First-principles data

orthorhombic Ta$_4$Pd [No. 69], (010) facet, 4.5 Å film; GGA-PBEsol; work function 4.57 eV
monoclinic Zr$_2$TiS$_3$Se$_3$ [No. 8]; PET-OMat-S+D3(BJ) (machine-learned potential); volume 22.1 Å³ per atom
HfPdTe4 [P-3m1], I substituting for Te (next to 3 Pd), 1 in 16; HSE (remark: doubtful: it includes the strain energy of another functional's geometry); substitution energy 0.37 eV
Rb2CuCl2Br2 [Cmce]; r²SCAN; net moment 0.14 μB per atom
TiPt2Ga [Pmmn], neutral Ti-on-Pt antisite, 32-atom cell; HISS; density of states within about 0.4 eV of the Fermi level 0.345 states/eV per atom
cubic La$_3$YN$_4$ [No. 221]; GGA-PBEsol (remark: doubtful: the cell and its end members may not have kept one structure); energy of mixing from LaN and YN in the Fm-3m structure 59.42 meV/atom
9R-BaRuO$_3$ [No. 166]; rev-vdW-DF2; density of states within about 0.4 eV of the Fermi level 0.596 states/eV per atom
tetragonal TiAuAl$_2$ [No. 123]; r²SCAN; density of states within about 0.4 eV of the Fermi level 0.444 states/eV per atom
TiB [Pnma], F substituting for B, 1 in 16; GGA-PBEsol; substitution energy -0.22 eV
WMo$_3$Se$_4$Te$_4$, 2D slab; rMS-RPBEl (remark: doubtful); ionization potential 5.38 eV
monoclinic Sr$_2$GaSbP [No. 11], (010) facet, 4.4 Å film; HSE12 (remark: doubtful: this k-mesh is coarse for a metal); electron affinity 3.29 eV
reidite (ZrSiO$_4$) [No. 88]; GW (G0W0@r2SCAN); calculated widest gap near the Fermi level 6.366 eV; calculated gap between filled and empty levels 6.366 eV [experiment: ZrSiO4 (phase not stated): band gap = 6.5 eV]
hexagonal Y$_3$Rh$_2$PdIn$_3$ [No. 189], (10$\bar{1}$0) facet, 6.5 Å film; SCAN+rVV10; density of states within about 0.2 eV of the Fermi level 0.671 states/eV per atom
hexagonal Mn$_3$Ge; LDA; density of states within about 0.4 eV of the Fermi level 1.477 states/eV per atom; spin polarisation near the Fermi level -4.92 %; largest spin moment on one atom 2.054 μB [experiment: ordered moment = 2.2 μB (hexagonal, breathing kagome, for Mn, 10 K, polarized neutron diffraction)]
tetragonal Sr$_2$MnFeO$_6$ [No. 123], neutral vacant Mn site, 40-atom cell; r²SCAN; density of states within about 0.4 eV of the Fermi level 0.305 states/eV per atom; net spin moment of the cell 21.19 μB; largest spin moment on one atom 3.167 μB
fluorite-type PtSn2 [Fm-3m], Pb substituting for Pt, 1 in 8; GGA-PBEsol (remark: doubtful); density of states within about 0.4 eV of the Fermi level 0.507 states/eV per atom